First-principles data

tetragonal ordered NbW0.2Mo0.8 (space group P4/mmm) | PBEsol (remark: without LO-TO splitting) | highest optical phonon frequency at Γ: 261 cm⁻¹
orthorhombic ordered Zr0.75Ti0.25Se2 (space group Cmmm), +1.5% uniaxial strain parallel to [010] | GFN1-xTB (tight binding) | calculated band-gap energy: 0.00 eV
orthorhombic NbWPtCu (space group Pmm2), at a pressure of 8 GPa | HSE06 | V/N: 14.5 Å3/atom
La4Ir3Ge (space group Pmm2) | MS-PBEl (remark: doubtful: it includes the strain energy of another functional's geometry) | ΔHf: -0.67 eV/atom
L12 MnPt3 (space group Pm-3m), moments aligned in the same direction | PBEsol | a-axis lattice constant: 3.872 Å | theoretical density: 18.32 g/cm3 | mean nearest-neighbour distance: 2.738 Å; vs experiment: MnPt3 (Pm-3m): a = 3.9 Å (diffraction)
monoclinic ordered SnSe0.25S0.75Te (space group Cm) | SevenNet-l3i5 (machine-learned potential) (remark: doubtful: it includes the strain energy of another functional's geometry) | ΔHf: -0.19 eV/atom
Ru, ε = +1.5% along [11-20], all other strain components zero | GFN1-xTB (tight binding) | energy difference ΔE with respect to the unstrained lattice: 4.265 meV/atom | uniaxial normal stress (compression negative): 5.597 GPa
monoclinic Hf2ReS3Se3 (space group Cm) | optB86b-vdW | N(E) within ~0.2 eV of EF: 0.230 states/eV per atom
tetragonal Ca2LiPt4Ge3 (space group P-4m2) | r²SCAN | N(E) within ~0.2 eV of EF: 0.495 states/eV per atom | elastic modulus C11: 131.0 GPa | elastic modulus C12: 75.33 GPa | elastic modulus C13: 103.0 GPa | elastic modulus C33: 166.5 GPa | elastic modulus C44: 39.60 GPa
Hf2S3Se (space group Fmm2), at 12 GPa | r2SCAN+D3(BJ) (remark: doubtful) | cell parameter along the b axis: 8.682 Å
tetragonal ordered Ta0.5Nb0.5Co2Mo (space group P-4m2) | r²SCAN | ΔHf: 0.30 eV/atom
orthorhombic Cu3In2 (space group Cmce) | PBEsol | N(E) within ~0.2 eV of EF: 0.322 states/eV per atom | total energy with respect to the P-3m1 structure: 6.28 meV/atom
monoclinic NbMo4PtAl2 (space group Pm) | rVV10 | N(E) within ~0.2 eV of EF: 0.679 states/eV per atom
rhombohedral BaLa2Pt (space group R-3m) | AM05 | N(E) within ~0.2 eV of EF: 1.319 states/eV per atom | mean magnitude of the group velocity on the Fermi surface: 2.142 10⁵ m/s
Sn2ZrS6, nanosheet | HSE06 | VBM depth below vacuum: 7.33 eV
orthorhombic MnFe3PtNi (space group Pmm2), at a pressure of 7.5 GPa | HSE06 | calculated band-gap energy: 0.00 eV